Calculated properties

ZnMgSe2 in P-4m2, No. 115, +2.25% equibiaxial strain in (001) by hybrid DFT (HSE06) -> calculated band gap 2.7 eV
Cu3Au-type SnPd3, +1.2% equibiaxial strain in (001) by PET-OMat-S (machine-learned potential) -> volume 17 Å³ per atom; vs observed: unstrained SnPd3 (Pm-3m): volume = 15.71 Å³/atom (diffraction)